MoN in P63/mmc, +1.2% biaxial strain in the (11-20) plane | SevenNet-0 (machine-learned potential) (remark: without LO-TO splitting) | maximum zone-center phonon frequency (no LO-TO splitting): 497 1/cm
K₂AsF₅ in #107 | HSE06 hybrid DFT (remark: without LO-TO splitting) | maximum zone-center phonon frequency (no LO-TO splitting): 636 1/cm
ordered Sc₀.₆₂₅Al₀.₃₇₅N in #166 | DFT (PBEsol) (remark: without LO-TO splitting) | maximum zone-center phonon frequency (no LO-TO splitting): 730 1/cm
MnGa in Cmcm | HSE06 hybrid DFT (remark: without LO-TO splitting) | maximum zone-center phonon frequency (no LO-TO splitting): 217 1/cm
MnFe7 in Fm-3m | r2SCAN meta-GGA (remark: without LO-TO splitting) | maximum zone-center phonon frequency (no LO-TO splitting): 328 1/cm
SnPb₂MgSe₄ in #12, at 2 GPa | DFT (PBEsol) (remark: without LO-TO splitting) | maximum zone-center phonon frequency (no LO-TO splitting): 211 1/cm
HgCd₂Se₃ in #9, -0.75% (001) biaxial strain | MACE-MPA-0 (machine-learned potential) (remark: without LO-TO splitting) | maximum zone-center phonon frequency (no LO-TO splitting): 166 1/cm
LaCoAs in I41md | DFT (PBEsol) (remark: without LO-TO splitting) | maximum zone-center phonon frequency (no LO-TO splitting): 263 1/cm
Ga₂InP₃ in #119, at 8 GPa | GFN1-xTB (tight binding) (remark: without LO-TO splitting) | maximum zone-center phonon frequency (no LO-TO splitting): 400 1/cm
vacancy-ordered double perovskite SnRb₂Cl₆, uniaxial [001] strain of +2% | DFT (PBEsol) (remark: without LO-TO splitting) | maximum zone-center phonon frequency (no LO-TO splitting): 302 1/cm; vs observed: unstrained SnRb2Cl6 (Fm-3m): highest zone-centre phonon 318.2 cm⁻¹ (single crystal, 295 K, Raman)
SnPb2O4 in P1 | r²SCAN+rVV10 (remark: without LO-TO splitting) | maximum zone-center phonon frequency (no LO-TO splitting): 681 1/cm
HgNi₂FeN in #123 | DFT (PBEsol) (remark: without LO-TO splitting) | maximum zone-center phonon frequency (no LO-TO splitting): 568 1/cm
Mg₂C₃ in #12, uniaxial [001] strain of +3.6% | HSE06 hybrid DFT (remark: without LO-TO splitting) | maximum zone-center phonon frequency (no LO-TO splitting): 1742 1/cm
γ′-AlNi₃ in #221, +1.6% (001) biaxial strain | DFT (PBEsol) (remark: without LO-TO splitting) | maximum zone-center phonon frequency (no LO-TO splitting): 341 1/cm
NiAu in #221 | vdW-DF3-opt2 (remark: without LO-TO splitting) | maximum zone-center phonon frequency (no LO-TO splitting): 204 1/cm
ordered W₁.₅Mo₀.₅AlC in #156 | PET-OMAD-S (machine-learned potential) (remark: without LO-TO splitting) | maximum zone-center phonon frequency (no LO-TO splitting): 673 1/cm
Ag₄RuTi₃ in #123 | MACE-MPA-0 (machine-learned potential) (remark: without LO-TO splitting) | maximum zone-center phonon frequency (no LO-TO splitting): 229 1/cm
Sn₂Ge₉C in #156 | GFN1-xTB (tight binding) (remark: without LO-TO splitting) | maximum zone-center phonon frequency (no LO-TO splitting): 532 1/cm
PdMoNb₂ in #123 | r2SCAN meta-GGA (remark: without LO-TO splitting) | maximum zone-center phonon frequency (no LO-TO splitting): 245 1/cm
Al₂GaLa₂Ge in #187, +0.5% (0001) biaxial strain | SevenNet-0 (machine-learned potential) (remark: without LO-TO splitting) | maximum zone-center phonon frequency (no LO-TO splitting): 291 1/cm
8H-ZnS in P63mc, -3.6% biaxial strain in the (10-10) plane, other dimensions held | r2SCAN meta-GGA (remark: without LO-TO splitting) | maximum zone-center phonon frequency (no LO-TO splitting): 377 1/cm; vs observed: unstrained ZnS (F-43m): highest zone-centre phonon 276.9 cm⁻¹ (inelastic neutron scattering at room temperature)
Sb₂S₂Se in #166 | r²SCAN+D3(BJ) (remark: without LO-TO splitting) | maximum zone-center phonon frequency (no LO-TO splitting): 284 1/cm
ordered Ge₀.₈Si₀.₂ in #12 | r2SCAN meta-GGA (remark: without LO-TO splitting) | maximum zone-center phonon frequency (no LO-TO splitting): 397 1/cm
Ga2Al3P2Sb3 in R3m, at 1.5 GPa | HSE12s (remark: without LO-TO splitting) | maximum zone-center phonon frequency (no LO-TO splitting): 402 1/cm